Computed values

PET-OMAD-S (machine-learned potential) gives 2H delafossite AlAgO2 (+2% uniaxial strain parallel to [0001]) a volume of 11.1 Å³ per atom. Experiment gives unstrained AlAgO2 (P63/mmc) a volume of 11.09 Å³/atom (diffraction).

r2SCAN+SOC predicts that AgCuIn (space group I4mm) (-3% biaxial strain in the (100) plane) has a volume of 16.8 Å³ per atom.

PET-OMat-S (machine-learned potential) gives RuB (space group #109) a volume of 10.2 Å³ per atom.

PET-OMat-S (machine-learned potential) predicts that ScCaBa2Sb2 (space group #115) has a volume of 35.8 Å³ per atom.

MACE-MPA-0 (machine-learned potential) gives CdZn4STe4 (space group Imm2) a volume of 29.0 Å³ per atom.

DFT (PBEsol) predicts that K2AsF5 (space group #107) has a volume of 17.1 Å³ per atom.

MACE-MPA-0 (machine-learned potential) predicts that Mg2GeS4 (space group I-42m) has a volume of 24.6 Å³ per atom.

HSE06 hybrid DFT gives Al2W (space group #63) a volume of 15.0 Å³ per atom.

r2SCAN meta-GGA predicts that Ag2Ta (space group #63) has a volume of 17.2 Å³ per atom.

HSE06 hybrid DFT predicts that NbHf3C2N2 (space group #187) has a volume of 11.7 Å³ per atom.

DFT (PBEsol) predicts that Cu2YMg (space group #194) has a volume of 18.1 Å³ per atom.

AM05+U predicts that Ti2Mg2SrO7 (space group #44) (remark: doubtful) has a volume of 11.2 Å³ per atom.

MACE-MPA-0 (machine-learned potential) gives Ru3Ta (space group #139) a volume of 14.8 Å³ per atom.

DFT-LDA predicts that La3FeBi (space group R3m) (-1% biaxial strain in the (0001) plane) has a volume of 26.8 Å³ per atom.

Stillinger-Weber (force field) predicts that ZnHg2CdTe3S (space group #6) has a volume of 29.8 Å³ per atom.

PET-OMAD-S (machine-learned potential) gives AlGa3AsSb3 (space group #156) (-2% uniaxial strain parallel to [11-20]) a volume of 26.9 Å³ per atom.

DFT (PBEsol) predicts that NbPSe (space group #71) has a volume of 17.0 Å³ per atom. Experiment gives NbPSe (Immm) a volume of 17.15 Å³/atom (diffraction).

MACE-MPA-0 (machine-learned potential) predicts that Ge4Si3C (space group #6) has a volume of 18.9 Å³ per atom.

HSE06 hybrid DFT predicts that ordered Sn0.375Ge0.25Si0.375 (space group #156) (external pressure of 1.5 GPa) has a volume of 25.4 Å³ per atom.

rVV10 predicts that Mo3S5Te (space group #156) has a volume of 19.6 Å³ per atom.

DFT (PBEsol) gives V3Ti5 (space group #123) a volume of 15.1 Å³ per atom.

HSE06 hybrid DFT gives GaInCu2Te4 (space group #121) a volume of 29.1 Å³ per atom.

optB88-vdW predicts that LuSi (space group Cmcm) has a volume of 20.1 Å³ per atom.

r2SCAN meta-GGA predicts that TlLiS (space group #156) has a volume of 24.6 Å³ per atom.

MACE-MPA-0 (machine-learned potential) gives TiWSi2O8 (space group Imm2) a volume of 9.7 Å³ per atom.

mBEEF predicts that YTiNO2 (space group I212121) has a volume of 11.5 Å³ per atom.

MACE-MPA-0+D3(BJ) (machine-learned potential) predicts that Ta2La4Na2S11O (space group #1) has a volume of 21.8 Å³ per atom.

PET-MAD-S 1.6 (machine-learned potential) gives B7P2As3Sb2 (space group #160) a volume of 14.3 Å³ per atom.

PET-OMAD-S+D3(BJ) (machine-learned potential) predicts that β-TiAl2O5 (+2% uniaxial strain parallel to [001]) has a volume of 10.1 Å³ per atom.

r2SCAN+rVV10 gives Ga2InSc6S3 (space group #12) a volume of 19.6 Å³ per atom.

MACE-MPA-0 (machine-learned potential) predicts that AuNb7 (space group #123) (external pressure of 8 GPa) has a volume of 17.4 Å³ per atom.

DFT (PBEsol) predicts that cubic SrF2 (space group Fm-3m) has a volume of 15.9 Å³ per atom. In experiments on it, the volume is 15.54 Å³/atom (diffraction).